## Sn2AlYMg [P3m1, #156]
DFT-PBEsol results
elastic stiffness c33: 89.52 GPa
elastic stiffness c44: 32.08 GPa
Poisson's ratio (Hill): 0.283
polycrystalline longitudinal sound velocity: 4.415 km s⁻¹
vt (polycrystal): 2.427 km s⁻¹
elastic Debye temperature θD: 273.6 K

## CrInCaF6 [P312, #149]
DFT-r2SCAN results
average volume per atom: 17 Å³/atom

## SiC [Cmmm], +6.75% shear strain between [010] and [100]
r2SCAN+D3(BJ) results
mean nearest-neighbor separation: 1.621 Å
shortest center-to-vertex distance in the C coordination polyhedron: 1.371 Å
largest C–ligand distance in the first coordination shell: 1.371 Å

## lanthanum tantalate [I41/a, #88]
PET-OMat-S (machine-learned potential) results
average volume per atom: 14 Å³/atom
expt.: LaTaO4 (Cmc21): volume = 13.61 Å³/atom (diffraction)

## Al2GeS [I-42d, #122]
DFT-HSE06 results
electron effective mass m*: 0.32 mₑ

## Ga6Ag2SrBa [Amm2, #38]
DFT-r2SCAN results
calculated E_gap: 0.0 eV

## LiGeF3 [R3m, #160]
DFT-PBEsol results
average volume per atom: 13 Å³/atom

## ordered Sr0.5Ca1.5Li [P4mm, #99]
DFT-r2SCAN results
product of resistivity and electron mean free path along the c direction: 14.63 10⁻¹⁶ Ω m²

## FeTe [P63/mmc]
DFT-r2SCAN results
average volume per atom: 20 Å³/atom
expt.: volume = 17.67 Å³/atom (diffraction)

## Au2V3 [I4/mmm, #139]
DFT-HSE06 results
average volume per atom: 15 Å³/atom

## 4H-ZnS [P63mc], +3.6% biaxial strain in the (0001) plane, other dimensions held
Stillinger-Weber (force field) results
strain energy per atom: 24.68 meV/atom
average in-plane stress (tensile positive): 5.564 GPa

## Sc2RbCl7 [Cmmm, #65]
DFT-r2SCAN results
static dielectric constant ε0: 13